DFT results

[HSE06 hybrid DFT] TaY3O7 (Cmcm, no. 63): theoretical band gap = 5.1 eV
[PBEsol0] α-Zn2V2O7 (C2/c): theoretical band gap = 5.0 eV
[HSE06 hybrid DFT] Ga2Ag3Ni3 (Pmmm, no. 47): theoretical band gap = 0.0 eV
[r2SCAN+rVV10] Mg4Zn3O7 (R3m): theoretical band gap = 3.0 eV
[HSE06 hybrid DFT] ordered Ba2.5Sr0.5LaIn4 (I4/mmm, no. 139), under biaxial strain of +2% in the (100) plane: theoretical band gap = 0.0 eV
[HSE06 hybrid DFT] PtLuLiGe (F-43m, no. 216), in the unit cell of LiLuNiGe: theoretical band gap = 1.4 eV
[rMGGAC] ordered Hg0.2Mg0.8S (I-4, no. 82): theoretical band gap = 3.5 eV
[HSE06 hybrid DFT] Al2Ti5V (R-3m, no. 166): theoretical band gap = 0.0 eV
[mBJ] SnY2GeO7 (Cm, no. 8): theoretical band gap = 5.6 eV
[r2SCAN meta-GGA] OsRbCsO4 (C2, no. 5): theoretical band gap = 1.6 eV
[DFT (PBEsol)] Ni2Co3Fe (Cmmm, no. 65): theoretical band gap = 0.0 eV
[DFT (PBEsol)] Ta2Pt3 (P3m1), at 12 GPa: theoretical band gap = 0.0 eV
[HSE06+D3] C2Cl3N (Cmc21), at 3 GPa: theoretical band gap = 5.7 eV
[DFT (PBEsol)] Ge4S2SeTe (R3m), R3m order with 20% unlike pairs (remark: doubtful: it relaxed to a cell whose proportions differ from the given one's by over 8%): theoretical band gap = 0.3 eV
[HSE06 hybrid DFT] ordered PtGe0.5Sn0.5 (Amm2, no. 38): theoretical band gap = 0.0 eV
[non-SCC DFTB+LJ (tight binding)] phenanthrene (C14H10), P = 2 GPa: theoretical band gap = 3.4 eV
[SOGGA] AlIr4Ta3 (P4/mmm, no. 123): theoretical band gap = 0.0 eV
[r2SCAN meta-GGA] NiV2O6 (Cmmm) (remark: doubtful: the gap is so narrow that the bands may be crossed or inverted): theoretical band gap = 0.1 eV
[HSE06 hybrid DFT] Ga4B3N6P (R3m, no. 160): theoretical band gap = 1.8 eV
[DFT (PBEsol)] Zr2HfN (Cmc2_1, no. 36): theoretical band gap = 0.0 eV
[HISS] Au2Sb3 (P6_3/mmc, no. 194), in the unit cell of Au2Bi3: theoretical band gap = 0.0 eV
[HSE06 hybrid DFT] Mg2AlTaO6 (R3): theoretical band gap = 6.1 eV
[optB88-vdW] Ca3WO6 (P21/c), +0.5% biaxial strain in the (100) plane: theoretical band gap = 3.2 eV [experiment: unstrained Ca3WO6 (P21/c): band gap = 3.6 eV (powder, diffuse reflectance)]
[evGW0@PBEsol] orthorhombic-I ZrO2, +1.6% (001) biaxial strain, out-of-plane dimension fixed: theoretical band gap = 5.4 eV [experiment: unstrained ZrO2 (phase not stated): band gap = 5.8 eV]